First-principles data

Within CHGNet 0.3.0 (machine-learned potential), rhombohedral Li₂BiNbO₆ (R3, #146) is found to have a softest optical mode frequency at q = 0 (negative if unstable) of 138.4 cm⁻¹.
Au2ScGaSe4 (P-3m1) was studied in DFT-PBE, where its formation energy equals -0.66 eV per atom.
Within DFT (r2SCAN), rhombohedral BaSr₃VO₆ (R-3c, #167) is found to have a maximum site-projected spin moment of 0.950 Bohr magnetons.
Within DFT-PBEsol, orthorhombic W₂MoO₉ (Cmmm, #65) (+3% biaxial strain parallel to (010)) is found to have a longest W–X distance (X = first-shell neighbor) of 1.955 Å and a strain along the (010) plane normal of -0.935 %.
Within DFT-PBEsol, orthorhombic Ta₂NbSi₆ (C222, #21) is found to have a formation energy of -0.61 eV per atom.
Within r2SCAN+rVV10, hexagonal NbWMo₂Se₈ (P-6m2, #187) is found to have a lattice constant a of 3.347 Å, a lattice constant c of 26.09 Å, a density of 7.222 g/cm^3, a mean nearest-neighbour (NN) spacing of 2.549 Å, a min. Mo–1NN distance of 2.538 Å and a longest Mo–X distance (X = first-shell neighbor) of 2.539 Å.
Within DFT-PBE, monoclinic CrMnB₈ (C2/m, #12) is found to have a formation energy of -0.29 eV per atom.
Within TPSS, MgO (at a pressure of 4.5 GPa) is found to have a hole effective mass (harmonic mean over directions) of 0.880 m₀.
orthorhombic Zn₆S₃SeTe₂ (Pmm2, #25) was studied in DFT (LDA), where its average electron effective mass equals 0.12 m₀.
Within DFT-PBEsol, a 2D sheet of VSe₂ (in-plane strain: -1%, biaxial) is found to have a maximum site-projected spin moment of 0.800 Bohr magnetons, an energy difference ΔE with respect to the unstrained lattice of 2.382 meV atom⁻¹ and a mean in-plane 2D stress (positive = tensile) of -0.928 N/m.
Within mBJ, Ag2TaNbO6 (R3) (+2% biaxial strain in the (0001) plane) is found to have a theoretical minimum vertical band gap of 2.354 eV.
Within DFT-PBEsol, cubic SrTiO₃ (-2.4% strain applied along the [111] axis) is found to have a volume of 11.7 A^3/atom. In experiments on unstrained SrTiO3 (Pm-3m), the volume is 11.85 Å³/atom (diffraction).
hexagonal MnAs (P6₃/mmc, #194) (input structure in space group P63/mmc) was studied in PET-OMat-S (machine-learned potential), where its formation energy equals -0.25 eV per atom. As measured, it has a formation enthalpy of -57.3 kJ/mol (kaneite, single crystal, 298.15 K).
rhombohedral Li₄Fe₃NiO₈ (R-3m, #166) was studied in DFT (r2SCAN), where its maximum site-projected spin moment equals 4.064 Bohr magnetons.
monoclinic SnGeSi₁₀ (Cm, #8) ((001)-plane biaxial strain: +2.4%, cell clamped out of plane) was studied in GFN1-xTB (tight binding), where its energy difference ΔE with respect to the unstrained lattice equals 14.45 meV atom⁻¹ and its average in-plane stress (σ_xx + σ_yy)/2 (tensile > 0) equals 3.909 GPa.
Within DFT (r2SCAN), orthorhombic ZrSi₃O₈ (Fmm2, #42) is found to have a volume of 20.5 A^3/atom.